Computed values

Q: What does HSE06+D3 give for LuOI [No. 129]?
A: The calculated bandgap energy is 4.2 eV.

Q: What does an optimally tuned hybrid with spin-orbit coupling give for CsPbI$_3$ [No. 63]?
A: The calculated bandgap energy is 2.9 eV.

Task: estimate the HSE06 result for Rb$_3$PdC$_2$F [No. 123].
Answer: calculated bandgap energy 1.9 eV

Q: What does r2SCAN give for BaMg$_2$S$_3$ [No. 36]?
A: The calculated bandgap energy is 3.5 eV.

Task: estimate the HSE06 result for enargite Cu$_3$AsS$_4$.
Answer: calculated bandgap energy 1.0 eV
In experiments on it, the band gap is 1.24 eV.

Task: estimate the DD-r2SCANH with spin-orbit coupling result for matlockite (PbClF) [No. 129].
Answer: calculated bandgap energy 5.0 eV
Measurements on it find a band gap of 5.2 eV (single crystal, reflection spectroscopy).

Q: What does HSE06 give for TlTaB$_2$O$_6$ [No. 31]?
A: The calculated bandgap energy is 5.1 eV.

Task: estimate the r2SCAN+rVV10 result for KSrAs [P4/nmm].
Answer: calculated bandgap energy 0.9 eV

Q: What does HSE06 give for RbCaCl$_3$ [No. 221]?
A: The calculated bandgap energy is 6.4 eV.

Q: What does r2SCAN give for LiThCuP2 [P3m1]?
A: The calculated bandgap energy is 0.8 eV.

Task: estimate the r2SCAN+rVV10 result for CsAu$_3$Se$_2$ [No. 164].
Answer: calculated bandgap energy 2.0 eV

Task: estimate the HSE06 result for SrGeCl$_4$ [No. 31].
Answer: calculated bandgap energy 4.1 eV